At the SevenNet-l3i5+D3(BJ) (machine-learned potential) level, BaAl2TiO6 (#148) shows a C44 of 23.26 GPa, a Poisson's ratio from the Hill-averaged bulk and shear moduli of 0.298, a speed of sound (longitudinal, polycrystalline) of 6.750 km s⁻¹, a shear sound speed (polycrystalline) of 3.620 km s⁻¹ and an elastic-constant Debye temperature TD of 503.2 K.
At the MACE-MPA-0 (machine-learned potential) level, Mg2TiCd (#123) shows a C44 of 51.58 GPa and a Poisson's ratio from the Hill-averaged bulk and shear moduli of 0.268.
At the MACE-MPA-0 (machine-learned potential) level, VIr2Zn (#123) shows a C44 of 121.7 GPa, a Poisson's ratio from the Hill-averaged bulk and shear moduli of 0.320, a speed of sound (longitudinal, polycrystalline) of 4.836 km s⁻¹, a shear sound speed (polycrystalline) of 2.491 km s⁻¹ and an elastic-constant Debye temperature TD of 344.2 K.
According to DFT (PBEsol), rocksalt YS (#225) has a C44 of 25.01 GPa, a Poisson's ratio from the Hill-averaged bulk and shear moduli of 0.294, a speed of sound (longitudinal, polycrystalline) of 5.871 km s⁻¹, a shear sound speed (polycrystalline) of 3.171 km s⁻¹ and an elastic-constant Debye temperature TD of 386.1 K. Measurements on it find a C44 of 30 GPa, a Poisson's ratio of 0.284 (NaCl type, polycrystal), a longitudinal speed of sound of 5.794 km/s (single crystal, isotropic average of ultrasonic single-crystal elastic constants), a transverse speed of sound of 3.181 km/s (single crystal, isotropic average of ultrasonic single-crystal elastic constants) and a Debye temperature of 358 K (single crystal, calorimetric, low-temperature specific heat).
At the HISS level, Mn2AlIn (P4/mmm) (remark: doubtful) shows a C44 of 21.67 GPa, a Poisson's ratio from the Hill-averaged bulk and shear moduli of 0.285, a speed of sound (longitudinal, polycrystalline) of 4.355 km s⁻¹, a shear sound speed (polycrystalline) of 2.386 km s⁻¹ and an elastic-constant Debye temperature TD of 299.2 K.
At the DFT (PBEsol) level, Pt3PdIn2 (#123) (remark: doubtful: the cell is unstable against strain in DFT) shows a C44 of 64.87 GPa and a Poisson's ratio from the Hill-averaged bulk and shear moduli of 0.414.
According to DFT (PBEsol), NbCu2 (#227) has a C44 of 66.28 GPa, a largest atomic spin magnetic moment of 0.481 μB, a Poisson's ratio from the Hill-averaged bulk and shear moduli of 0.334, a speed of sound (longitudinal, polycrystalline) of 5.467 km s⁻¹, a shear sound speed (polycrystalline) of 2.729 km s⁻¹ and an elastic-constant Debye temperature TD of 384.4 K.
According to r2SCAN meta-GGA, CdHg5S2Te4 (#156) has a C44 of 11.79 GPa, a Poisson's ratio from the Hill-averaged bulk and shear moduli of 0.359, a speed of sound (longitudinal, polycrystalline) of 2.912 km s⁻¹, a shear sound speed (polycrystalline) of 1.365 km s⁻¹ and an elastic-constant Debye temperature TD of 143.7 K.
At the GFN1-xTB (tight binding) level, GeSi11 (#157) shows a C44 of 33.75 GPa, a Poisson's ratio from the Hill-averaged bulk and shear moduli of 0.275, a HV (empirical estimate) of 6.536 GPa, a speed of sound (longitudinal, polycrystalline) of 7.661 km s⁻¹, a shear sound speed (polycrystalline) of 4.268 km s⁻¹ and an elastic-constant Debye temperature TD of 503.3 K.
At the GFN1-xTB (tight binding) level, WPd8 (I4/mmm) shows a C44 of 58.29 GPa, a Poisson's ratio from the Hill-averaged bulk and shear moduli of 0.364, a speed of sound (longitudinal, polycrystalline) of 4.234 km s⁻¹, a shear sound speed (polycrystalline) of 1.956 km s⁻¹ and an elastic-constant Debye temperature TD of 261.7 K.
At the Stillinger-Weber (force field) level, Cd7ZnS7Se (#160) shows a C44 of 37.73 GPa, a Poisson's ratio from the Hill-averaged bulk and shear moduli of 0.233, a speed of sound (longitudinal, polycrystalline) of 4.902 km s⁻¹, a shear sound speed (polycrystalline) of 2.891 km s⁻¹ and an elastic-constant Debye temperature TD of 328.0 K.
According to PET-OMat-S (machine-learned potential), Fe5Ge (#123) has a C44 of 80.57 GPa, a Poisson's ratio from the Hill-averaged bulk and shear moduli of 0.304, a speed of sound (longitudinal, polycrystalline) of 5.099 km s⁻¹, a shear sound speed (polycrystalline) of 2.707 km s⁻¹ and an elastic-constant Debye temperature TD of 395.1 K.